Simulation summary

## CuMg2AlSe4 in I-4
HSE06 hybrid DFT results
theoretical band gap: 2.75 eV

## Bi1 Li7 O6 in R3, rhombohedral
r²SCANh results
theoretical band gap: 3.71 eV

## Ge1 Mn1 Sc1 in P-62m, hexagonal
r²SCAN+rVV10 results
theoretical band gap: 0.00 eV

## O6 Sn1 Ti2 in P-31m, trigonal
DD-RSH-CAM with spin-orbit coupling results
theoretical band gap: 4.37 eV

## Cu2 Mn1 Se8 Ti3 in R-3m, rhombohedral
r2SCAN meta-GGA results
theoretical band gap: 0.00 eV

## Bi12SiO20 in I23
HSE06 hybrid DFT results
theoretical band gap: 3.58 eV
observed: band gap = 3.25 eV (sillenite, single crystal)

## Al1 Bi1 Cd1 Te1 in R3m, rhombohedral
HSE06+D3 results
theoretical band gap: 0.88 eV

## In5 Lu3 O12 in Ia-3d, cubic
r2SCAN meta-GGA results
theoretical band gap: 2.25 eV

## As1 Ba1 F1 in P21/m, monoclinic
HSE06 hybrid DFT results
theoretical band gap: 0.44 eV

## Ba1 Bi1 Pd2 in Pnma, orthorhombic
r2SCAN meta-GGA results
theoretical band gap: 0.00 eV

## Mo2 O6 Sc1 in P21/c, monoclinic
HSE06 hybrid DFT results
theoretical band gap: 0.00 eV

## Ga2 Ge1 N4 Zn1 in Pmn21, orthorhombic
HSE06 hybrid DFT results
theoretical band gap: 3.24 eV
observed: Ga2 Ge1 N4 Zn1 (alloy, P63mc): band gap = 3.02 eV

## Cd1 Mg1 Se4 Zn2 in I-42m, tetragonal
HSE06 hybrid DFT results
theoretical band gap: 2.35 eV

## inverse spinel magnesium indate in Imma, orthorhombic
HSE06 hybrid DFT results
theoretical band gap: 3.01 eV

## Na1 Se2 Tb1 in R-3m, rhombohedral
HSE06 hybrid DFT results
remark: 4f levels left out
theoretical band gap: 2.63 eV

## Ge2 O6 Ti1 in P42/mnm, tetragonal
r²SCANh results
theoretical band gap: 2.93 eV

## W7MoSe16 in P-6m2
r²SCAN+D4 results
theoretical band gap: 1.13 eV

## La2 O7 Pd2 in Fd-3m, cubic
r2SCAN meta-GGA results
theoretical band gap: 0.80 eV

## CaTi2SnO6 in Pmm2
HSE06 hybrid DFT results
theoretical band gap: 3.12 eV

## Na2 Pb3 S4 in C2/m, monoclinic
HSE06 hybrid DFT results
theoretical band gap: 2.03 eV

## Al1 Ge3 Y2 in Pnma, orthorhombic
r2SCAN meta-GGA results
theoretical band gap: 0.00 eV
observed: band gap = 0 eV (a metal, no gap)

## alpha-strontium monoaluminate
r²SCANh results
theoretical band gap: 5.79 eV
observed: band gap = 6.5 eV

## Zr8C4N3 in C2/m
r²SCAN+rVV10 results
theoretical band gap: 0.00 eV

## scheelite-type bismuth(III) arsenate
HSE06 hybrid DFT results
theoretical band gap: 4.40 eV

## ScSbS3 in Pnma
HSE06 hybrid DFT results
theoretical band gap: 2.11 eV

## germanium(IV) sulfide (GeS2) in Ibam, orthorhombic
HSE06+D3 results
theoretical band gap: 2.93 eV
observed: GeS2 (phase not stated): band gap = 3.4 eV

## Li1 O6 Ti3 in C2/m, monoclinic
r2SCAN meta-GGA results
theoretical band gap: 0.00 eV

## Au1 La4 Rh3 in Pmm2, orthorhombic
r2SCAN meta-GGA results
theoretical band gap: 0.00 eV

## Ca2 Sb2 Te5 in P-3m1, trigonal
HSE06 hybrid DFT results
theoretical band gap: 0.94 eV

## As1 Sr1 in P-62m, hexagonal
r²SCAN+rVV10 results
theoretical band gap: 0.32 eV

## indium selenochloride (InSeCl) in P21/c, monoclinic
HSE06+D3 results
theoretical band gap: 2.95 eV

## strontium orthogermanate (Sr2GeO4) in I4/mmm, tetragonal
HSE06 hybrid DFT results
theoretical band gap: 4.66 eV